First-principles data

Within DFT-r2SCAN, a Sn substitutional on Zr (Sn_Zr) in cubic AlO₆Sr₂Zr (Fm-3m) (site fraction 1/4) is found to have a lattice constant a of 7.915 Å, a mean distance from the doped site to its 6 nearest neighbours of 2.039 Å and a change in volume per atom of -0.628 %. The (001) facet of tetragonal O₆Ta₂Ti (P4₂/mnm) (8.9-Å-thick slab) was studied in r²SCAN+rVV10, where its net moment equals 0.00 μB/atom. trigonal AgLi₃Lu₄Te₈ (P-3m1) was studied in PET-MAD-S 1.6 (machine-learned potential), where its energy of formation equals -1.35 eV/atom. Within DFT-PBEsol, the (100) facet of orthorhombic Au₄Ba₃ (Immm) (10.9-Å-thick slab) is found to have a density of states within about 0.2 eV of the Fermi level of 0.618 states/eV per atom. A H substitutional on O (H_O) in corundum-type divanadium trioxide (R-3c) (site fraction 1/24) was studied in DFT-HSE06, where its net spin moment of the cell equals 33 μB and its largest spin moment on one atom equals 1.795 μB. Within r²SCAN+D4, a neutral As vacancy (site 3 of 3) in GaAl4P2As3 (R3m) (70-atom cell, from the pure elements) (remark: doubtful) is found to have a defect formation energy of 4.03 eV. Within MGGAC, the (100) facet of B19′ NiTi (5.6-Å-thick slab) is found to have a density of states within about 0.2 eV of the Fermi level of 0.924 states/eV per atom. Within DFT-HSE06, the (110) surface of W3GeSi5 (I4mm) (4.6 Å film) is found to have a work function of 4.48 eV. Within HISS, the (100) surface of Mg2Cd3Te5 (Imm2) (6.9 Å film) is found to have a calculated band gap of 2.97 eV. As measured, Cd0.6Mg0.4Te (alloy, F-43m) has a band gap of 2.35 eV (film, 5 K). Within DFT-HSE06, the (010) surface of SrCaZnP2 (Cmc21) (8.0 Å film) is found to have a calculated band gap of 1.12 eV. Within DFT-HSE06, the (10-10) surface of FrRb2Br3 (P-3m1) (12.8 Å film) is found to have a surface energy of 0.27 J/m2. A Ge substitutional on Si (Ge_Si) (site 2 of 4) in monoclinic NiPd₃Si₄ (Pm) (site fraction 1/16) was studied in DFT-HSE06, where its substitution energy equals 0.25 eV.